First-principles data

With r²SCAN+SOC, we obtain for ScTi3Bi2P2 in P-6m2 (ordered P3m1 structure with 28% unlike-atom pairs) a volume of 19.6 Å³/atom.
With DFT (PBEsol), we obtain for Ti3Ag3Au in Cmmm (-0.8% biaxial strain in the (010) plane) a volume of 16.3 Å³/atom.
Calculations on C6H10Cl4N4Sn in P-1 (under 1 GPa pressure) with r²SCAN+D3(BJ)-ATM yield a volume of 12.5 Å³/atom.
With WC, we obtain for Ba3GaO in Pm-3m a volume of 30.8 Å³/atom.
Calculations on Zr3S2Se2Te2 in P3m1 with rev-vdW-DF2 yield a volume of 25.8 Å³/atom.
With DFT (r2SCAN), we obtain for ε-tricobalt nitride (-0.5% (11-20) biaxial strain) (remark: doubtful) a volume of 9.5 Å³/atom.
With DFT (r2SCAN), we obtain for Ti3Si4 in C2/m a volume of 16.5 Å³/atom.
Calculations on Y2MnB2C2 in Ibam with DFT (PBE) yield a volume of 14.5 Å³/atom.
With EAM (force field), we obtain for Co3CuAl2 in P3m1 (under 6 GPa pressure) (remark: doubtful: it relaxed to a cell whose proportions differ from the given one's by over 8%) a volume of 12.2 Å³/atom.
With BLYP, we obtain for hcp Cu in P63/mmc a volume of 12.5 Å³/atom. Experimentally, Cu (Fm-3m) has a volume of 11.81 Å³/atom (diffraction).
Calculations on Mg5HgSSe5 in R3 with PET-MAD-S 1.6 (machine-learned potential) yield a volume of 26.3 Å³/atom.
With rev-vdW-DF2, we obtain for H2TeAsF5 in P21 (remark: doubtful: the cells may differ in a second way, such as a distortion that only some of them made, so their differences needn't come from the stated change) a volume of 15.7 Å³/atom.
Calculations on Ba3SrNb2O9 in P6_3/mmc (+2% (0001) biaxial strain) with SevenNet-l3i5 (machine-learned potential) yield a volume of 17.7 Å³/atom. Measurements on unstrained Ba3SrNb2O9 (P63/mmc) find a volume of 16.33 Å³/atom (diffraction).
With DFT (PBEsol), we obtain for zirconium(IV) sulfide (ZrS2) in Pmmn a volume of 18.0 Å³/atom.
Calculations on NaIn2Cl3 in Immm with GAM yield a volume of 31.6 Å³/atom.
With PET-OMAD-S (machine-learned potential), we obtain for In3Ga4SbAs6 in R3m (-2% (0001) biaxial strain) a volume of 25.2 Å³/atom.